Computed values

| Formula | Space group | System | Functional | Remark | Result | expt. |
|---|---|---|---|---|---|---|
| AgI6Na2Y | R3 | neutral interstitial O, vs. pure elements, 30 atoms/cell | LDA | doubtful: it includes the strain energy of another functional's geometry | defect formation enthalpy ΔH_f -1.34 eV | - |
| ordered Ge0.5Si0.5O2 | P-42_1m | neutral Ge vacancy, 24 atoms/cell | PBEsol | doubtful: the moment doesn't fit the electron count, so bands are partly filled on this k-mesh | net spin magnetic moment per cell 3.654 Bohr magnetons; largest atomic spin magnetic moment 0.467 Bohr magnetons | - |
| CuHg2BS4 | I-4 | Zn substituting for Hg (site 1 of 2), 1 in 8 | HSE06 | doubtful: it includes the strain energy of another functional's geometry | substitutional energy -1.49 eV | - |
| TiIr | Cmcm | (010) surface, 12.2 Å film | r2SCAN+SOC | - | electronic DOS in a window of about ±0.4 eV centered on the Fermi energy 0.869 states/eV per atom | - |
| LiNi2Si | Fm-3m | (110) facet, 9.7 Å thick film | optB88-vdW | - | electron work function 3.97 eV | - |
| Li2Ti6O13 | C2/m | Sn substituting for Ti (site 2 of 3), 1 in 12 | r2SCAN | - | calculated maximum gap around the Fermi energy 3.307 eV; calculated energy separation between the highest filled and lowest empty states 3.307 eV | undoped Li2Ti6O13 (C2/m): band gap = 3.52 eV (powder) |
| BaAg2SiSe2Te2 | Fmm2 | (110) surface, 10.9 Å film | PBEsol | - | CBM depth below vacuum 3.90 eV | - |
| InAuNiSn | C2/m | (010) surface, 4.1 Å film | vdW-DF-cx | - | electronic DOS in a window of about ±0.2 eV centered on the Fermi energy 0.561 states/eV per atom | - |
| B2 RuV | - | (110) facet, 4.2 Å thick film | r2SCAN | - | electronic DOS in a window of about ±0.2 eV centered on the Fermi energy 0.983 states/eV per atom | - |
| Mn4PSb2As | Pm | - | HSE12s | - | magnetic moment 1.78 μB per atom | - |
| BrF2HgRb | P2_1/m | (110) facet, 3.9 Å thick film | r2SCAN | - | ⟨d_NN⟩ 2.312 Å; distance between the top and bottom atomic planes of the slab 2.149 Å; shortest interatomic distance 2.102 Å | - |
| Ca2Mg4Zn | R-3m | (0001) facet, 14.8 Å thick film | r2SCAN | - | electron work function 3.82 eV | - |
| AlInS3 | C2/m | freestanding sheet, 2L | HISS+SOC | - | E_vac − E_VBM 8.04 eV | - |
| Al2CuGaIr2Ti3 | Amm2 | (010) facet, 12.4 Å thick film | vdW-DF-C09 | - | electronic DOS in a window of about ±0.2 eV centered on the Fermi energy 0.704 states/eV per atom | - |
| AlHfRh | Pnma | Zn incorporated on the Al sublattice, 1 out of 8 | HSE06 | - | substitutional energy 0.79 eV | - |
| BaV2P4O14 | P-1 | Sn substituting for V, 1 in 4 | BLYP | - | net spin magnetic moment per cell 7 Bohr magnetons; largest atomic spin magnetic moment 2.093 Bohr magnetons | - |
| Al5Co2Ni2Ru | Cm | - | r2SCAN | - | electronic DOS in a window of about ±0.4 eV centered on the Fermi energy 0.262 states/eV per atom; electron spin polarization in an energy window around E_F 21.21 %; largest atomic spin magnetic moment 1.128 Bohr magnetons | - |
| CHf2O2Zr4 | C2/m | - | PBEsol | - | heat of formation -1.46 eV atom⁻¹ | - |
| AsIn6P5 | P-4m2 | C incorporated on the P sublattice (site 2 of 3), 1 out of 10 | MACE-MPA-0 (machine-learned potential) | - | substitutional energy 2.86 eV | - |
| TaTi2Sn2Se10 | P3m1 | As substituting for Se (site 9 of 10), 1 in 30 | HSE06+D3(BJ) | - | substitutional energy 1.67 eV | - |
| Sr4SbBr5 | C2/m | (010) surface, 9.2 Å film | BEEF-vdW | - | calculated smallest direct gap 0.910 eV | - |
| BiCY3 | P6_3/mmc | (10-10) facet, 17.5 Å thick film | LDA | - | electronic DOS in a window of about ±0.2 eV centered on the Fermi energy 1.033 states/eV per atom | - |
| As2In3P | P-3m1 | (10-10) facet, 13.7 Å thick film | PBEsol | - | calculated E_g 0.00 eV | bulk As2In3P (alloy, F-43m): band gap = 0.7 eV (0 K, transmission edge and photoluminescence) |
| Mg4In4Sn | I4/mmm | (001) surface, 8.8 Å film | PBEsol | - | electron work function 3.92 eV | - |